Simulation summary

When Pb2SnTeO4Br2 (Amm2) (+1.2% (100) biaxial strain) is calculated with hybrid DFT (HSE06), the volume is 20.9 Å^3/atom.
We ran MACE-MPA-0 (machine-learned potential) on TaCoAg2Al4 (P4/mmm) and found that its volume is 15.4 Å^3/atom.
We ran DFT (PBEsol) on InIr2Y (P63/mmc) and found that its volume is 19.3 Å^3/atom.
When Ga3InSb2As2 (P3m1) (+2.4% strain applied along the [1-100] axis) is calculated with SG4, the volume is 27.2 Å^3/atom.
We ran GFN1-xTB (tight binding) on Pb5SnSe6 (P-3m1) (+1% uniaxial strain along [0001]) and found that its volume is 25.4 Å^3/atom.
We ran hybrid DFT (HSE06) on Al2PAs (P-4m2) and found that its volume is 21.6 Å^3/atom.
When Cu7ScO12 (Im-3) is calculated with DFT (PBEsol), the volume is 9.3 Å^3/atom.
We ran optB88-vdW on magnesium thiogallate (R3m) and found that its volume is 20.3 Å^3/atom. When MgGa2S4 (C2/c) is measured, the volume is 20.81 Å³/atom (diffraction).
When AgCu7 (P-6m2) (+1.5% (10-10) biaxial strain) is calculated with GFN1-xTB (tight binding), the volume is 14.8 Å^3/atom.
When BaSr3Zr4O12 (Amm2) is calculated with MACE-MPA-0 (machine-learned potential), the volume is 14.7 Å^3/atom.
We ran DFT (r2SCAN) on Ga2Sc3In2As7 (I4mm) and found that its volume is 21.1 Å^3/atom.
When In2Ga3As2Bi3 (Imm2) (+0.75% (001) biaxial strain) is calculated with DFT (PBEsol), the volume is 30.4 Å^3/atom.